Computed values

Task: estimate the MACE-MPA-0 (machine-learned potential) result for L10 TiAl (uniaxial strain ε = +2.25% along [110]).
Answer: mean atomic volume 16.3 A^3/atom

Task: estimate the MACE-MPA-0 (machine-learned potential) result for LuOH (space group F4̄3m).
Answer: mean atomic volume 11.3 A^3/atom

Task: estimate the HSE06 result for Zn₂Hg₂SSe₃ (space group P4̄2₁m).
Answer: mean atomic volume 25.3 A^3/atom

Q: What does PBEsol give for Ru2AgCu5 (space group P3m1) (-3% uniaxial strain along [0001])?
A: The mean atomic volume is 12.5 A^3/atom.

Task: estimate the LDA result for Mn₄FePtNi₄ (space group P4/m).
Answer: mean atomic volume 11.6 A^3/atom

Q: What does r2SCAN give for In₉SnBi₂ (space group P4/mmm) ((001)-plane biaxial strain: +1%)?
A: The mean atomic volume is 28.1 A^3/atom.

Task: estimate the PET-OMAD-S (machine-learned potential) result for CdTiBr₆ (space group R3̄).
Answer: mean atomic volume 27.2 A^3/atom

Q: What does PBEsol give for ThSi2-type YSi2 (space group I41/amd)?
A: The mean atomic volume is 18.7 A^3/atom.
Measurements on YSi2 (P6/mmm) find a volume of 17.71 Å³/atom (diffraction).

Q: What does r2SCAN give for Y₂OsPt₃Si₄ (space group P4̄m2) ((001)-plane biaxial strain: +2.4%)?
A: The mean atomic volume is 17.3 A^3/atom.

Task: estimate the LDA result for rock-salt CrC (remark: doubtful).
Answer: mean atomic volume 8.1 A^3/atom

Q: What does PET-OMat-S (machine-learned potential) give for Li₂ThAs₂ (space group P3̄m1)?
A: The mean atomic volume is 22.4 A^3/atom.

Task: estimate the r2SCAN result for 21H-SiC (space group P3m1) ((0001)-plane biaxial strain: +2%).
Answer: mean atomic volume 10.7 A^3/atom
In experiments on unstrained SiC (27-layer polytype, R3m), the volume is 10.34 Å³/atom (diffraction).

Q: What does N12 give for Sc₂InAl₂N₅ (space group P1̄)?
A: The mean atomic volume is 10.2 A^3/atom.

Q: What does r2SCAN give for Sn4Ge4SeSTe6 (space group Pm)?
A: The mean atomic volume is 29.0 A^3/atom.

Q: What does PBEsol give for Ca₄Mn₃Zn (space group Pmm2)?
A: The mean atomic volume is 25.0 A^3/atom.

Task: estimate the r2SCAN result for Pb₃SnSeSTe₂ (space group Pm) (Pm atomic arrangement with 40% mixed pairs).
Answer: mean atomic volume 31.2 A^3/atom